As measured, InPd (Pm-3m) has a formation enthalpy of -122.8 kJ/mol (powder, 320 K, liquid-tin solution calorimetry). We ran RPA@r²SCAN on InPd (P63/mmc) and found that its ΔHf is -0.5 eV per atom.
We ran OFR2 on CGe3 (P-4m2, tetragonal) and found that its mean atomic volume is 17 Å³ per atom.
We ran PET-MAD-S 1.6+D3(BJ) (machine-learned potential) on TeS2 (C2) (+6.75% shear strain between [001] and [010]) (remark: doubtful: it relaxed to a cell whose proportions differ from the given one's by over 8%) and found that its lowest optical phonon frequency at Γ (imaginary shown as negative) is 131.6 cm^-1.
When Al5Ag (Pmmm, orthorhombic) is calculated with HSE06 (remark: doubtful: the k-mesh, or the interpolation on it, may be too coarse), the density of states N(E) averaged over approximately EF ± 0.2 eV is 0.278 states/eV per atom.
When MgBaO2 (P4/nmm, tetragonal) is calculated with vdW-DF3-opt2 (remark: doubtful), the directionally averaged hole effective mass (harmonic mean) is 1.532 m₀.
We ran BEEF-vdW on HgCd2MgSSe3 (Pm, monoclinic) and found that its lowest optical phonon frequency at Γ (imaginary shown as negative) is 20.53 cm^-1.
We ran MS-B86bl on MnTiTe4 (P-3m1, trigonal) (under an applied pressure of 1 GPa) and found that its density of states N(E) averaged over approximately EF ± 0.2 eV is 0.511 states/eV per atom, its spin polarization near the Fermi level is 40.34 % and its highest spin moment of any atom is 3.327 μB.
We ran r²SCAN+rVV10 on SnHf2S3Se3 (R3, rhombohedral) and found that its ΔHf is -1.3 eV per atom.
We ran PBEsol on Mo4CoNb (Cmmm, orthorhombic) and found that its density of states N(E) averaged over approximately EF ± 0.2 eV is 1.035 states/eV per atom, its spin polarization near the Fermi level is 9.32 %, its G_VRH is 91.71 GPa, its VRH-averaged elastic modulus E is 244.0 GPa, its highest spin moment of any atom is 1.338 μB and its isotropic Poisson ratio (VRH) is 0.330.
When Ti2S3 (C2/m) is calculated with r²SCAN, the lowest optical phonon frequency at Γ (imaginary shown as negative) is 90.77 cm^-1.
We ran HSE03 on Sc2SiGeO7 (Cm) and found that its calculated bandgap energy is 6.2 eV.
When SnFr2Cl4 (I4/mmm, tetragonal) is calculated with rMS-RPBEl, the mean atomic volume is 43 Å³ per atom.
When Al3PAs2 (Pmm2, orthorhombic) is calculated with r²SCAN, the electron effective mass is 0.31 m₀.
When BaSiO3 (R-3m, rhombohedral) (-4.5% axial strain in the [1-100] direction) is calculated with r²SCAN, the E_strain is 19.50 meV per atom and the σ (uniaxial, tension positive) is -12.02 GPa.
When CdLiRbO2 (C2/m, monoclinic) is calculated with PBEsol, the calculated smallest valence-to-conduction band gap at the same k-point is 1.354 eV.
When Pt3TeS5 (Cm, monoclinic) (+3% axial strain in the [010] direction) is calculated with r²SCAN+D3(BJ), the mean atomic volume is 20 Å³ per atom.
We ran r²SCAN+rVV10 on Ti3STe5 (P3m1, trigonal) and found that its ΔHf is -1.0 eV per atom.
When Al4Fe5Si (P4/mmm, tetragonal) ((110) biaxial strain, ε = -3%) is calculated with PBEsol, the relative change in the (110) interplanar spacing is 1.760 %.
We ran r²SCAN on Zn3MgS3Se (P3m1, trigonal) and found that its lowest optical phonon frequency at Γ (imaginary shown as negative) is 52.70 cm^-1, its mean κ_lat (T = 300 K) is 13.40 W m⁻¹ K⁻¹, its κL (⊥ c, 300 K) is 14.97 W m⁻¹ K⁻¹, its lattice thermal conductivity parallel to c (300 K) is 10.26 W m⁻¹ K⁻¹ and its lattice thermal conductivity (κxx + κyy + κzz)/3 at 300 K with one isotope per element is 13.94 W m⁻¹ K⁻¹.
We ran r²SCAN on Cd3Mg2S4Se (R3m, rhombohedral) (remark: without LO-TO splitting) and found that its highest Γ-point phonon frequency is 376 cm^-1.
We ran PET-OMAD-S (machine-learned potential) on MoW2Si6 (Fmmm, orthorhombic) (remark: without LO-TO splitting) and found that its highest Γ-point phonon frequency is 422 cm^-1.
We ran MACE-MPA-0 (machine-learned potential) on Li12BiSb3 (Pm-3m) and found that its ΔHf is -0.6 eV per atom.
When BeZn2CdS4 (P-42m) is calculated with r²SCAN, the electron effective mass is 0.23 m₀.
In experiments on unstrained Al3Nb (phase not stated), the band gap is 0 eV (metallic, no gap). When D022 Al3Nb ((110)-plane biaxial strain: -2.4%, cell clamped out of plane) is calculated with PBEsol, the calculated bandgap energy is 0.0 eV.